Computed values

Task: estimate the PBEsol+SOC result for Co5 Fe1 (Cmmm).
Answer: DOS within ~0.2 eV of E$_{F}$ 1.003 states/eV per atom, largest single-site spin moment (m$_{max}$) 2.618 μ_B and max. abs. orbital moment on a single atom 0.081 μ_B

Task: estimate the LDA result for Nb4Mo3Ni2 (P-3m1).
Answer: DOS within ~0.2 eV of E$_{F}$ 1.129 states/eV per atom

Task: estimate the LDA result for Ge4 Ni3 Y2 Zn1 (P$\bar{4}$m2) (external pressure of 12 GPa).
Answer: DOS within ~0.2 eV of E$_{F}$ 0.334 states/eV per atom

Task: estimate the r²SCAN result for Co1 Fe3 Mn1 Pd1 (P3m1).
Answer: DOS within ~0.2 eV of E$_{F}$ 0.634 states/eV per atom, spin polarisation near the Fermi level -58.28 % and largest single-site spin moment (m$_{max}$) 3.712 μ_B

Q: What does HSE03 give for Ce1 Sn1 (P6$_{3}$/mmc)?
A: The DOS within ~0.2 eV of E$_{F}$ is 0.724 states/eV per atom and the ⟨v$_{F}$⟩ is 2.159 10⁵ m/s.

Q: What does HSE06 give for As1 Ca1 Cu1 F1 (P4/nmm) (remark: doubtful)?
A: The DOS within ~0.2 eV of E$_{F}$ is 0.215 states/eV per atom.

Task: estimate the r2SCAN+rVV10 result for 1T-titanium diselenide.
Answer: DOS within ~0.2 eV of E$_{F}$ 0.229 states/eV per atom and ⟨v$_{F}$⟩ 3.235 10⁵ m/s

Q: What does WC give for Mn1 Mo5 (Cmmm) (remark: not the ground state)?
A: The DOS within ~0.2 eV of E$_{F}$ is 0.987 states/eV per atom, the spin polarisation near the Fermi level is 36.97 % and the largest single-site spin moment (m$_{max}$) is 2.025 μ_B.

Task: estimate the OFR2 result for ordered HfIrCoIn$_{0.5}$Ga$_{0.5}$ (P$\bar{4}$m2) ((001) plane strained biaxially by -1%).
Answer: DOS within ~0.2 eV of E$_{F}$ 0.634 states/eV per atom

Task: estimate the r²SCAN result for Cd3 Ru2 Y1 (P6/mmm).
Answer: DOS within ~0.2 eV of E$_{F}$ 0.968 states/eV per atom

Task: estimate the r²SCAN result for Al2 B2 Co3 (Cmmm).
Answer: DOS within ~0.2 eV of E$_{F}$ 0.619 states/eV per atom, Hill shear modulus 106.5 GPa, Young's modulus E in the Hill approximation 272.7 GPa, Poisson's ratio (Voigt–Reuss–Hill average) 0.280, polycrystalline longitudinal elastic wave velocity v$_{l}$ 7.468 km/s and polycrystalline shear wave velocity 4.128 km/s

Q: What does r²SCAN give for Ca1 H6 Rh1 (R$\bar{3}$m)?
A: The DOS within ~0.2 eV of E$_{F}$ is 0.155 states/eV per atom.

Q: What does BEEF-vdW give for Sb3SeS (Cmcm) (remark: doubtful)?
A: The DOS within ~0.2 eV of E$_{F}$ is 0.395 states/eV per atom.

Q: What does BEEF-vdW give for Bi1 Cu1 Sn1 (I4mm)?
A: The DOS within ~0.2 eV of E$_{F}$ is 0.476 states/eV per atom.

Q: What does PBEsol+SOC give for Ag2 Fe1 Ni1 (P4mm) (keeping the FeNiCu$_{2}$ lattice)?
A: The DOS within ~0.2 eV of E$_{F}$ is 0.628 states/eV per atom, the largest single-site spin moment (m$_{max}$) is 2.273 μ_B and the max. abs. orbital moment on a single atom is 0.047 μ_B.

Task: estimate the r²SCAN result for Ag3 Co5 (P3m1) (non-spin-polarized).
Answer: DOS within ~0.2 eV of E$_{F}$ 2.148 states/eV per atom and ΔE vs. the FM-initialized calculation 653.5 meV per Co atom

Q: What does r²SCAN give for Mn1 Ru5 (Amm2)?
A: The DOS within ~0.2 eV of E$_{F}$ is 0.869 states/eV per atom.

Q: What does r²SCAN give for Ga4 La2 Lu1 Sc1 (P4/mmm)?
A: The DOS within ~0.2 eV of E$_{F}$ is 0.526 states/eV per atom.

Q: What does vdW-DF-cx give for Ge2 Ni1 Ru1 Sr1 (I$\bar{4}$m2) ((100) plane strained biaxially by +0.8%)?
A: The DOS within ~0.2 eV of E$_{F}$ is 0.376 states/eV per atom.

Task: estimate the optB86b-vdW result for Al1 Co3 Nb2 (P4/mmm) ((110) in-plane biaxial strain of +4.5%, no out-of-plane cell relaxation).
Answer: DOS within ~0.2 eV of E$_{F}$ 0.985 states/eV per atom

Q: What does AM05 give for Ag1 Ba1 Cu1 Sb2 (P4/nmm)?
A: The DOS within ~0.2 eV of E$_{F}$ is 0.363 states/eV per atom.

Task: estimate the r²SCAN result for Co1 Pt3 (Pm$\bar{3}$m).
Answer: DOS within ~0.2 eV of E$_{F}$ 0.747 states/eV per atom, ⟨v$_{F}$⟩ 4.143 10⁵ m/s, spin polarisation near the Fermi level -14.81 %, Hill shear modulus 97.97 GPa, Young's modulus E in the Hill approximation 259.2 GPa and C$_{11}$ 341.1 GPa
As measured, it has a C11 of 297 GPa (L12 ordered (Cu3Au type), single crystal, 300 K, inelastic neutron scattering).

Task: estimate the r²SCAN result for Al1 Co4 Ti5 (P4/mmm) (remark: doubtful: it relaxed to a cell whose proportions differ from the given one's by over 8%).
Answer: DOS within ~0.2 eV of E$_{F}$ 0.538 states/eV per atom, spin polarisation near the Fermi level 62.00 % and largest single-site spin moment (m$_{max}$) 1.464 μ_B

Q: What does LDA+SOC give for La2CrCo3P4 (P-4m2) (remark: doubtful)?
A: The DOS within ~0.2 eV of E$_{F}$ is 0.517 states/eV per atom.

Task: estimate the r²SCAN result for Ag2 Co4 Mo1 Ti1 (P$\bar{4}$m2).
Answer: DOS within ~0.2 eV of E$_{F}$ 0.544 states/eV per atom

Task: estimate the LDA result for Pd3Cu2 (R-3m).
Answer: DOS within ~0.2 eV of E$_{F}$ 1.026 states/eV per atom

Task: estimate the OFR2 result for Sn4 Te5 Zn1 (R$\bar{3}$m).
Answer: DOS within ~0.2 eV of E$_{F}$ 0.138 states/eV per atom

Q: What does MS0 give for As1 Sc2 Te1 (P6$_{3}$/mmc)?
A: The DOS within ~0.2 eV of E$_{F}$ is 0.510 states/eV per atom.

Task: estimate the HSE06 result for Al3 Pd2 U1 (P6/mmm) (remark: not the ground state).
Answer: DOS within ~0.2 eV of E$_{F}$ 0.336 states/eV per atom, spin polarisation near the Fermi level -9.77 % and largest single-site spin moment (m$_{max}$) 2.462 μ_B
Experiment gives it an ordered moment of 0.85 μB (hexagonal, for U).

Q: What does MS-PBEl give for Al4 Cu2 Rh1 (Cmmm)?
A: The DOS within ~0.2 eV of E$_{F}$ is 0.239 states/eV per atom.

Q: What does r²SCAN give for Co3 Pd1 (P6$_{3}$/mmc) (120° spin structure)?
A: The DOS within ~0.2 eV of E$_{F}$ is 1.400 states/eV per atom and the largest single-site spin moment (m$_{max}$) is 1.762 μ_B.

Q: What does r2SCAN+SOC give for Fe1 In1 (P6/mmm) (FM configuration)?
A: The DOS within ~0.2 eV of E$_{F}$ is 0.521 states/eV per atom, the largest single-site spin moment (m$_{max}$) is 2.521 μ_B and the max. abs. orbital moment on a single atom is 0.053 μ_B.